{"formula": "Ba₂Ca₂Hg₄BiSb₃", "sg": "Cm, #8", "xc": "optB88-vdW", "remark": "doubtful: it includes the strain energy of another functional's geometry", "formation energy [eV per atom]": -0.74}
{"formula": "Ag₄Mg₅Tl", "sg": "P4/mmm, #123", "case": "biaxial ε∥ = +1.5%, (001) plane", "xc": "PBEsol", "density of states within about 0.2 eV of the Fermi level [states/eV per atom]": 0.297, "mean in-plane stress, positive in tension [GPa]": 1.394}
{"formula": "Fe₄PtPd", "sg": "F-43m, #216", "case": "↑↑↓↓ spin order", "xc": "mBEEF", "density of states within about 0.2 eV of the Fermi level [states/eV per atom]": 0.955, "largest spin moment on one atom [μB]": 2.698, "energy relative to the parallel start [meV per Fe atom]": 334.0}
{"formula": "BiGaTe3", "sg": "R3m", "case": "on the lattice of BiSbTe3", "xc": "r2SCAN", "mean distance to the nearest neighbour [Å]": 3.046, "mean distance from the Ga site to its 6 nearest neighbours [Å]": 3.101}
{"formula": "RhPtNiGa", "sg": "F-43m, #216", "case": "biaxial ε∥ = +0.75%, (110) plane", "xc": "LDA", "calculated band gap [eV]": 0.00}
{"formula": "CsNiRhCl₆", "sg": "P-31m, #162", "xc": "PBEsol", "calculated band gap [eV]": 0.00}
{"formula": "Ru3NiGe4", "sg": "Pm", "xc": "MACE-MPA-0 (machine-learned potential)", "bulk modulus [GPa]": 150}
{"formula": "Co₂Ni₂Cu₃", "sg": "Imm2, #44", "case": "external pressure of 4 GPa", "xc": "HSE06", "density of states within about 0.2 eV of the Fermi level [states/eV per atom]": 0.329, "spin polarisation near the Fermi level [%]": -32.48, "largest spin moment on one atom [μB]": 2.215}
{"formula": "YGaI", "sg": "P-3m1, #164", "xc": "HSE06+D3(BJ)", "density of states within about 0.2 eV of the Fermi level [states/eV per atom]": 0.141}
{"formula": "ordered In₀.₂₅Al₀.₇₅N", "sg": "Pm, #6", "case": "biaxial ε∥ = +2%, (001) plane", "xc": "MACE-MPA-0+D3(BJ) (machine-learned potential)", "energy relative to the unstrained cell [meV/atom]": 9.755, "mean in-plane stress, positive in tension [GPa]": 6.627}
{"formula": "Fe₃CoPdMn", "sg": "P3m1, #156", "xc": "HSE06", "remark": "doubtful: it includes the strain energy of another functional's geometry", "formation energy [eV per atom]": -0.02}
{"formula": "Sc₃Ir₂Ag₃", "sg": "P-62m, #189", "xc": "PBEsol", "volume [Å³ per atom]": 17.8}
{"formula": "Ru₂NiAl₃", "sg": "P4/mmm, #123", "case": "constrained to the Fe₂NiAl₃ lattice", "xc": "r2SCAN", "reflectance at 589 nm [%]": 51.52, "refractive index at 589 nm": 1.741, "extinction coefficient at 589 nm": 2.618, "refractive index at 193 nm": 2.083, "extinction coefficient at 193 nm": 1.327}
{"formula": "Nb₄Ni", "sg": "Fmmm, #69", "xc": "PBEsol", "volume [Å³ per atom]": 16.0}
{"formula": "PdAgGa2", "sg": "P4/mmm", "xc": "HSE03", "density of states within about 0.2 eV of the Fermi level [states/eV per atom]": 0.250}
{"formula": "Y₃ScPt₄Ag₄", "sg": "Cm, #8", "case": "ε_[100] = +2.4%, uniaxial", "xc": "r2SCAN", "lattice constant a [Å]": 9.263, "lattice constant b [Å]": 11.05, "lattice constant c [Å]": 5.208, "density [g/cm³]": 10.60, "mean distance to the nearest neighbour [Å]": 2.799, "shortest distance from Y to its first shell of neighbours [Å]": 2.841}
{"formula": "BaAl₂TiO₆", "sg": "R3, #146", "case": "R3 ordered phase, 33% dissimilar pairs", "xc": "MACE-MPA-0 (machine-learned potential)", "volume [Å³ per atom]": 14.5}
{"formula": "In7P2As4Sb", "sg": "R3m", "case": "at 4 GPa", "xc": "TM", "volume [Å³ per atom]": 26.5}
{"formula": "ordered Ca₃Sn₀.₅Si₀.₅O", "sg": "P4/mmm, #123", "case": "P4/mmm ordered phase, 33% dissimilar pairs", "xc": "revPBE0", "calculated band gap [eV]": 0.91}
{"formula": "Ba₂GeF₈", "sg": "C2/m, #12", "xc": "PBEsol", "remark": "doubtful", "hole mass (harmonic mean over directions) [m_e]": 2.720}
{"formula": "Cd₄Cu₂S₅O", "sg": "C2/m, #12", "case": "external pressure of 7.5 GPa", "xc": "v2-sregTM", "density of states within about 0.4 eV of the Fermi level [states/eV per atom]": 0.198}
{"formula": "β-MoGe₂", "sg": "I4/mmm, #139", "experiment": "MoGe2 (Pnma): volume = 15.65 Å³/atom (diffraction)", "xc": "r2SCAN", "volume [Å³ per atom]": 15.0}
{"formula": "C₄H₅N₃O₂", "sg": "P1, #1", "xc": "SOGGA", "remark": "doubtful", "electron effective mass [electron masses]": 2.93}
{"formula": "NbPt₇", "sg": "Fm-3m, #225", "xc": "HSE06", "calculated band gap [eV]": 0.00}